| crystal | space group | case | functional | result | measured |
|---|---|---|---|---|---|
| VWC | P31m | - | HSE06 | theoretical band gap 0.00 eV | - |
| TiMoRuPt | Pmmm | - | r²SCAN+SOC | density of states within about 0.2 eV of the Fermi level 0.940 states/eV per atom; mean Fermi velocity 4.559 10⁵ m/s | - |
| Li2Sr2PSb | P-6m2 | - | rMGGAC | theoretical band gap 1.70 eV | - |
| HfZrTi2As2 | I4mm | under 2.5 GPa | PBEsol | lowest optical phonon at the zone centre (negative if imaginary) 107.6 cm⁻¹ | - |
| NbNi2Zn | P4/mmm | - | LDA | density of states within about 0.2 eV of the Fermi level 0.545 states/eV per atom; mean Fermi velocity 4.338 10⁵ m/s | - |
| TiPd3Au2 | Cmmm | - | optB86b-vdW | density of states within about 0.2 eV of the Fermi level 0.482 states/eV per atom | - |
| Zr2TaIr | P42/mmc | - | vdW-DF-cx | theoretical band gap 0.00 eV | - |
| NbTiSi | P-62m | - | HSE06 | density of states within about 0.2 eV of the Fermi level 0.418 states/eV per atom | - |
| SnGe8Pb3 | Pmm2 | - | LDA | density of states within about 0.4 eV of the Fermi level 0.140 states/eV per atom | - |
| rock-salt HfC | Fm-3m | - | PBEsol | phonon-limited resistivity at 300 K 13.6 μΩ cm | resistivity 45 μΩ cm (rock salt) |
| Ta2NiAl3 | P63/mmc | under 10 GPa | r²SCAN+rVV10 | theoretical band gap 0.00 eV | - |
| RbIrS2 | R3m | - | PBEsol | hole mass (harmonic mean over directions) 0.917 m_e; shear modulus (Hill average) 41.03 GPa; Young's modulus (Hill average) 104.5 GPa; elastic constant C11 164.7 GPa; elastic constant C12 59.61 GPa | - |
| V3InO6 | R3 | - | HISS | volume 10.6 Å³/atom | - |
| FeRuRhGe | F-43m | - | PBEsol | density 10.54 g/cm³; mean distance to the nearest neighbour 2.572 Å; lattice constant a 5.940 Å; mean distance from the Fe site to its 8 nearest neighbours 2.572 Å | - |
| SiO2 | C2221 | - | HLE17 | theoretical band gap 7.05 eV | SiO2 (amorphous): band gap 8.8 eV (photoconductivity threshold taken as the gap) |
| Ag2Sn | C2/c | - | PBEsol | mean distance from the Sn site to its 12 nearest neighbours 3.007 Å | - |
| MnGaGe | P4/nmm | -0.8% uniaxial strain along [100] | HSE06 | density of states within about 0.2 eV of the Fermi level 0.218 states/eV per atom; spin polarisation near the Fermi level 2.57 %; largest spin moment on one atom 4.009 μB; energy relative to the unstrained cell 0.366 meV/atom; uniaxial stress, positive in tension -0.856 GPa | unstrained MnGaGe (Cu2Sb type, P4/nmm): ordered moment 1.66 μB (for Mn, M(I) site) |
| Au3ZnGa2 | P4/mmm | constrained to the Ir3ZnGa2 lattice | HSE12s | theoretical band gap 0.00 eV | - |
| TiMo2Nb3C3 | R3 | - | MACE-MPA-0 (machine-learned potential) | shear modulus (Hill average) 77.92 GPa; Young's modulus (Hill average) 210.4 GPa; elastic constant C11 392.1 GPa; elastic constant C12 155.6 GPa; elastic constant C13 159.4 GPa; elastic constant C33 377.0 GPa | - |
| Cd4HgS3Te2 | R3m | - | LDA | volume 27.9 Å³/atom | - |
| orthorhombic CsPbBr3 | - | uniaxial [100] strain of +1.2% | PET-OMAD-S+D3(BJ) (machine-learned potential) | volume 34.4 Å³/atom | unstrained CsPbBr3 (Pnma): volume 39.66 Å³/atom (293 K, diffraction) |
| Ba2N2Br | C2/c | - | r²SCAN | volume 25.0 Å³/atom | - |
| ordered Zr2Se0.5S0.5 | P-6m2 | - | PBEsol | lowest optical phonon at the zone centre (negative if imaginary) 77.96 cm⁻¹; resistivity from phonons at 300 K (in the basal plane) 77.16 μΩ cm; resistivity from phonons at 300 K (along c) 107.3 μΩ cm; electron-phonon coupling constant λ 0.424; electrons' mean free path at 300 K 3.548 nm | - |
| ordered PbGe0.5Sn0.5 | Pmm2 | under 1.5 GPa | r²SCAN | longest distance from Sn to its first shell of neighbours 2.856 Å; change in volume -3.549 % | - |